First-principles data

r2SCAN predicts that ThCu3 [P63/mmc] has a volume per atom of 18 Å3/atom. r2SCAN gives MnFeSi₂ [#225] an elastic shear modulus of 135 GPa and a Young's modulus of elasticity of 345 GPa. PBEsol predicts that Ti2Sn3 [P4/m] has a density of 7.46 g/cc, an energy relative to competing phases of 198 meV atom⁻¹ and an electronic density of states at the Fermi level N(E_F) of 1.02 per eV per atom. r2SCAN0, of the electrons alone, at long wavelengths gives Cs₂LiGa₃F₁₂ [#166] an optical anisotropy Δn of 0.002 and a RI of 1.442. r2SCAN predicts that ZnWN₂ [#194] has a r2SCAN Boltzmann-transport lattice thermal conductivity κ_l along the best-conducting direction at 300 K of 22.37 W m⁻¹ K⁻¹ and a ratio of polycrystalline to single-crystal lattice thermal conductivity for 50 nm grains at 300 K in r2SCAN of 66.8 %. HSE06 predicts that K₂HfSi₃O₉ [#176] has a computed VBM–CBM gap of 6.6 eV. HSE06 gives Al₄SiC₄ [#62] a computed smallest direct band-gap energy E_g,dir of 2.07 eV, a density of 3.05 g/cc and an energy relative to competing phases of 32 meV atom⁻¹. Experimentally, Al4SiC4 (hexagonal, P63mc) has a density of 3.03 g/cm³. Experimentally, Al4SiC4 (hexagonal wurtzite-type Al4SiC4, P63mc) has a smallest direct gap of 3.2 eV (phase modulated spectroscopic ellipsometry). r2SCAN+rVV10 gives Er₃GaS₆(021) surface [#36] a specific surface energy of 0.8 J/m2. r2SCAN gives Pt₂Si₃(0001) surface [#194] a specific surface energy of 1.3 J/m2. r2SCAN+rVV10 predicts that IrPSe₄ [#10] (temperature: 300) has a r2SCAN Boltzmann-transport lattice thermal conductivity κ_l along the best-conducting direction at 300 K of 23.02 W m⁻¹ K⁻¹, a mean κ_lat at 300 K with no phonon–isotope scattering (r2SCAN phonon BTE) of 16.03 W m⁻¹ K⁻¹, a relative weight of four-phonon processes in the scattering of heat-conducting phonons at 300 K (r2SCAN Boltzmann transport) of 3.5 %, a MFP below which phonons contribute 50% of κ_lat at 300 K (r²SCAN, BTE) of 68.9 nm, a κ_ph,a (300 K, r2SCAN BTE) of 2.02 W m⁻¹ K⁻¹ and a κ_L along b at 300 K (r2SCAN, phonon BTE) of 21.94 W m⁻¹ K⁻¹. r2SCAN gives TiVC [#122] an enthalpy of formation of -0.6 eV per atom. r2SCAN predicts that Sc₃MgO [#221] has a density of 3.24 g/cc, an energy relative to competing phases of -21 meV atom⁻¹, a crystal binding energy relative to isolated atoms of 4.65 eV per atom and an electronic density of states at the Fermi level N(E_F) of 0.52 per eV per atom.